CCr2N2Nb2 [Imm2] by SevenNet-0 (machine-learned potential) => volume 11.0 Å³ per atom
Hf3OSi [Cmcm] by DFT (r2SCAN) => volume 15.7 Å³ per atom
Cu5Mn3 [P2/m] by MACE-MPA-0 (machine-learned potential) => volume 12.9 Å³ per atom
La2Y2PtCu3 [Cm] by MACE-MPA-0 (machine-learned potential) => volume 23.7 Å³ per atom
TaNb2N3 [Immm], at 6 GPa by SevenNet-l3i5 (machine-learned potential) => volume 10.8 Å³ per atom
InSb4Se7 [P-3m1] by rev-vdW-DF2 => volume 26.7 Å³ per atom
C2Ge5Si6Sn [R3m], P = 4.5 GPa by PET-OMAD-S (machine-learned potential) => volume 17.9 Å³ per atom
Ti9O17 [P-1], -1% biaxial strain in the (010) plane by r²SCAN+D3(BJ)-ATM => volume 10.3 Å³ per atom [experimental value: unstrained Ti9O17 (P-1): volume 10.45 Å³/atom (diffraction)]
F4Si [C2/c] by HSE06+D3 => volume 15.1 Å³ per atom [experimental value: F4Si (I-43m): volume 15.83 Å³/atom (diffraction)]
C2Cl4N3P [Cmcm], P = 6 GPa by rVV10 => volume 15.7 Å³ per atom
Se5Sn4TeZn2 [P3m1] by DFT-PBEsol => volume 31.3 Å³ per atom
AlLaMgY [P4mm] by r²SCAN-L (remark: doubtful: the cell isn't fully relaxed) => volume 27.1 Å³ per atom
B8 MgTe, under uniaxial strain of -1% in the [11-20] direction by PET-OMAD-S (machine-learned potential) => volume 25.6 Å³ per atom [experimental value: unstrained MgTe (P63mc): volume 33.00 Å³/atom (diffraction)]
AsSc4Te4 [C2/m] by hybrid DFT (HSE06) => volume 26.2 Å³ per atom
Li2HgGeS2Se2 [Fmm2] by revTPSS => volume 23.2 Å³ per atom
Cd2InLiSe4 [I-42m], (001) biaxial strain, ε = -3% by DFT (r2SCAN) => volume 27.0 Å³ per atom
RuSiTi [Pnma], under uniaxial strain of +2% in the [010] direction by hybrid DFT (HSE06) => volume 14.4 Å³ per atom [experimental value: unstrained RuSiTi (Ima2): volume 14.16 Å³/atom (diffraction)]
GeNi3Pt3Si2 [I-4m2], P = 6 GPa by AM05 => volume 13.7 Å³ per atom
Mn2NbSc [P4/mmm] by SevenNet-0 (machine-learned potential) => volume 14.9 Å³ per atom
AlAs2Ga3P2 [Fmm2], (100) biaxial strain, ε = +1.5% by MS2 => volume 22.2 Å³ per atom
CCdFO3Rb [P-6m2] by SevenNet-0 (machine-learned potential) => volume 15.2 Å³ per atom [experimental value: CCdFO3Rb (P-6c2): volume 15.23 Å³/atom (293 K, diffraction)]
TiSiO4 [I41/a], +3% uniaxial strain along [110] by DFT (r2SCAN) => volume 8.9 Å³ per atom
SnGe [C2/m] by GFN1-xTB (tight binding) => volume 19.8 Å³ per atom
TaTiCo3Al3 [Pmm2] by rVV10 (remark: doubtful: the cells may be in different spin or electronic states, so their differences needn't come from the stated change) => volume 13.9 Å³ per atom